Simulation summary

formula & symmetry & case & functional & V/N [Å^3/atom] & measured \\
\hline
ScB$_{3}$O$_{6}$ & Ibam & - & r2SCAN+rVV10 & 8.8 & - \\
Rb3CrN3 & P-1 & - & r2SCAN & 22.1 & - \\
NaHg$_{2}$TaF$_{8}$ & P$\bar{3}$1c & - & HSE06 & 21.2 & - \\
LiTbW$_{2}$O$_{8}$ & P2 & - & r2SCAN & 12.4 & - \\
LiSH & Cc & - & r2SCAN & 15.7 & LiSH (Ama2): volume = 15.90 Å³/atom (diffraction) \\
Zn$_{2}$PbAs$_{2}$ & P$\bar{3}$m1 & - & r2SCAN & 22.1 & - \\
La$_{2}$AlRhO$_{6}$ & R$\bar{3}$ & - & r2SCAN & 11.7 & - \\
Ba$_{2}$Bi & R$\bar{3}$m & no spin & r2SCAN+rVV10 & 61.6 & - \\
HgGaF$_{4}$ & P$\bar{1}$ & - & r2SCAN & 15.1 & - \\
Si2P4O3F2 & P-1 & - & r2SCAN+rVV10 & 17.1 & - \\
CaSiP & P$\bar{6}$m2 & - & PBE & 20.6 & - \\
YbZnAlH & P4/nmm & - & r2SCAN & 15.3 & - \\
Ta$_{8}$Nb & I4/mmm & - & r2SCAN & 18.0 & - \\
Hg2Mo2O7 & P-1 & - & r2SCAN & 15.1 & - \\
As3PS6 & P1 & - & r2SCAN+D4 & 24.2 & - \\
ThCoIr$_{2}$Si$_{2}$ & Cmmm & - & r2SCAN & 15.7 & - \\
KNi$_{3}$Bi$_{5}$ & P6/mmm & - & r2SCAN & 26.9 & - \\
KLiO & P6$_{3}$/mmc & - & B3LYP & 14.0 & - \\
Ga$_{7}$Zr$_{3}$N$_{10}$ & R3m & - & r2SCAN & 11.7 & - \\
Na$_{2}$Sr$_{2}$N & P$\bar{3}$m1 & - & r2SCAN+rVV10 & 33.2 & - \\
Cu6P2S & Immm & - & r2SCAN & 13.8 & - \\
Mg$_{9}$Se$_{8}$I$_{2}$ & P$\bar{4}$m2 & - & r2SCAN+rVV10 & 28.1 & - \\
Li$_{4}$Ba$_{2}$Cu$_{5}$ & R$\bar{3}$m & - & r2SCAN & 24.1 & - \\
K5BiMoO4 & P-42m & - & r2SCAN & 29.9 & - \\